We ran SCAN on the (11-20) face of rhombohedral In3Al2PAs4 in R3m, rhombohedral (6.3 Å thin film) and found that its computed band gap is 0.7 eV.
When monoclinic SnGeBi4Te8 in C2/m, monoclinic is calculated with DFT (LDA), the computed band gap is 0.3 eV.
When the (110) face of zinc-blende ZnS in F-43m, cubic (15.4 Å thin film) is calculated with HSE06@PBE, the computed band gap is 3.5 eV. Experiment gives bulk ZnS (sphalerite, F-43m) a band gap of 3.6 eV (at Γ).
When cubic Al4As3P in P-43m, cubic is calculated with GW (G0W0@PBE), the computed band gap is 1.9 eV.
When orthorhombic GeSi5 in Imm2, orthorhombic is calculated with PBE0@PBE, the computed band gap is 1.7 eV.
We ran DFT (r2SCAN) on ferroelectric LiTaO3 in R3c, rhombohedral and found that its computed band gap is 3.8 eV. Experimentally, it has a band gap of 4.64 eV (optical absorption edge).
When a sheet of MgH4ZnO4 in P2/m (1 layer) is calculated with DFT (LDA), the computed band gap is 2.9 eV.
We ran DFT (PBEsol) on ferroelectric LiNbO3 in R3c, rhombohedral and found that its computed band gap is 3.3 eV. In the lab, LiNbO3 (R3c) shows an optical gap of 3.85 eV (single crystal, congruent composition, absorption edge at 322 nm).